Calculated properties

Ru5Rh [R32], (10-10) surface, 4.0 Å film; r2SCAN+D3(BJ); density of states within about 0.2 eV of the Fermi level 1.469 states/eV per atom
CoPt2 [I4/mmm], (110) surface, 9.6 Å film; HSE03; density of states within about 0.2 eV of the Fermi level 0.334 states/eV per atom; spin polarisation near the Fermi level -14.77 %; largest spin moment on one atom 2.596 μB
tetragonal Ga3MgCa(100) [I-4m2, tetragonal], t_film = 4.2 Å; DFT-HSE06; density of states within about 0.2 eV of the Fermi level 0.335 states/eV per atom
trigonal GaZn2Sc3(11-20) [P-3m1, trigonal], t_film = 9.3 Å; LDA (VWN); density of states within about 0.2 eV of the Fermi level 1.095 states/eV per atom
Ru3MoSi2, (110) slab, ~8 Å thick, indexed on the ordered crystal's axes, outermost Ru replaced by Pt; DFT-PBEsol; density of states within about 0.2 eV of the Fermi level 0.568 states/eV per atom
α-PtTi; MS0; density of states within about 0.2 eV of the Fermi level 0.834 states/eV per atom; mean Fermi velocity 3.739 10⁵ m/s
orthorhombic magnesium silicide(010) [Pnma, orthorhombic], t_film = 8.3 Å; vdW-DF2; density of states within about 0.2 eV of the Fermi level 0.101 states/eV per atom
tetragonal CoScBN(100) [P4/nmm, tetragonal], t_film = 4.9 Å; DFT-PBEsol; density of states within about 0.2 eV of the Fermi level 0.727 states/eV per atom
rhombohedral Ir3Ru(11-20) [R-3m, rhombohedral], t_film = 4.0 Å; DFT-r2SCAN; density of states within about 0.2 eV of the Fermi level 1.095 states/eV per atom
trigonal Cu3Ag2Co(10-10) [P-3m1, trigonal], t_film = 9.2 Å; DFT-HSE06 (remark: doubtful: the cells may be in different spin or electronic states, so their differences needn't come from the stated change); density of states within about 0.2 eV of the Fermi level 0.270 states/eV per atom; spin polarisation near the Fermi level -2.45 %; largest spin moment on one atom 2.215 μB
orthorhombic ZnIrY(100) [Cmcm, orthorhombic], t_film = 8.3 Å; r2SCAN-L; density of states within about 0.2 eV of the Fermi level 0.412 states/eV per atom
tetragonal In2AgCa3 [P4/mmm, tetragonal]; r2SCAN+SOC (remark: doubtful); density of states within about 0.2 eV of the Fermi level 0.481 states/eV per atom
Sc5ZrIn4 [P4/mmm], (110) surface, 9.3 Å film; DFT (LDA) (remark: doubtful: the cells may differ in a second way, such as a distortion that only some of them made, so their differences needn't come from the stated change); density of states within about 0.2 eV of the Fermi level 0.923 states/eV per atom
nickel monosilicide, (001) slab, thickness ≈ 11 Å, Hf substituted for the outermost Ni; DFT-PBEsol; density of states within about 0.2 eV of the Fermi level 0.387 states/eV per atom
orthorhombic CuPt2(001) [Pnma, orthorhombic], t_film = 16.2 Å; DFT-r2SCAN; density of states within about 0.2 eV of the Fermi level 0.853 states/eV per atom
cubic Mn3Ge [Pm-3m, cubic]; WC; density of states within about 0.2 eV of the Fermi level 1.124 states/eV per atom; mean Fermi velocity 1.880 10⁵ m/s; spin polarisation near the Fermi level 58.61 %; largest spin moment on one atom 1.740 μB [measured: Mn3Ge (P63/mmc): ordered moment 2.5 μB (for Mn, roughly, at 100 K, by neutron diffraction, on a powder)]